DFT results

Q: What does TM give for NbIrCo [P63/mmc] (at 4 GPa)?
A: The atomic volume is 13.5 Å3/atom.

Task: estimate the DFT-HSE06 result for Sn2CaGe2 [C2/m].
Answer: atomic volume 26.4 Å3/atom

Q: What does PBEsol+D3(BJ) give for Ga2CuAuO4 [P-6m2] (at 4 GPa)?
A: The atomic volume is 11.1 Å3/atom.

Q: What does DFT (LDA) give for InIBr2 [Cm]?
A: The atomic volume is 32.9 Å3/atom.

Task: estimate the PET-OMat-S (machine-learned potential) result for Sc2RuGa [P4/mmm] (at 1.5 GPa).
Answer: atomic volume 17.6 Å3/atom

Q: What does DFT-r2SCAN give for V2CO [I41/amd]?
A: The atomic volume is 9.1 Å3/atom.

Q: What does DFT-r2SCAN give for CdCuNaS2 [P3m1]?
A: The atomic volume is 20.0 Å3/atom.

Q: What does DFT-r2SCAN give for B4PAsSb2 [Pmm2] (at 12 GPa)?
A: The atomic volume is 14.1 Å3/atom.

Task: estimate the DFT-r2SCAN result for AlTlPAs [Cm].
Answer: atomic volume 25.0 Å3/atom

Task: estimate the DFT (LDA) result for SnAl2ZnAs4 [I-42m].
Answer: atomic volume 23.5 Å3/atom

Q: What does PET-OMAD-S (machine-learned potential) give for ZrMo [P4/nmm]?
A: The atomic volume is 18.3 Å3/atom.

Task: estimate the SOGGA result for SrMgZn2Ge2 [P-3m1] (-2.4% biaxial strain in the (0001) plane).
Answer: atomic volume 19.5 Å3/atom

Task: estimate the PET-OMat-S (machine-learned potential) result for epsilon-Ti2N.
Answer: atomic volume 12.4 Å3/atom
In experiments on it, the volume is 12.37 Å³/atom (diffraction).

Task: estimate the mBEEF result for Al3NiAg2 [P4/mmm].
Answer: atomic volume 14.4 Å3/atom

Q: What does GFN1-xTB (tight binding) give for GaAl4NAs4 [I-4]?
A: The atomic volume is 19.4 Å3/atom.

Task: estimate the r2SCAN+rVV10 result for MoZrTe4 [Pmmn].
Answer: atomic volume 27.9 Å3/atom